At the HSE level, LiBO2 (Pna21) shows a calculated Eg (direct) of 10.47 eV. In experiments on LiBO2 (P21/c), the optical gap is 7.56 eV (vacuum-UV transmission cutoff).

At the HSEsol level, rhombohedral Au3 Rb3 Sb2 (R-3m, no. 166) shows a calculated Eg (direct) of 1.62 eV, a calculated electronic band gap Eg with SOC included of 1.46 eV, a calculated density of 6.94 g/cc and a decomposition energy ΔEd (compound minus competing phases) of -38 meV atom⁻¹.

According to HSE, orthorhombic Ba2 In1 La1 Se5 (Cmc21, no. 36) has a calculated Eg (direct) of 1.92 eV.

At the HSE level, cubic Ca1 Cl6 Cs2 Sn1 (Fm-3m, no. 225) shows a calculated Eg (direct) of 4.46 eV.